Computed values

When SrIn2P2 in P6_3/mmc, hexagonal is calculated with r²SCAN, the a-axis lattice constant is 4.123 Å, the unit-cell parameter c is 17.94 Å, the volumetric mass density is 4.769 g/cm3 and the average nearest-neighbor distance ⟨dNN⟩ is 2.726 Å. Measurements on it find a = 4.095, c = 17.812 Å (hexagonal layered, single crystal, quoted from earlier crystal growth work).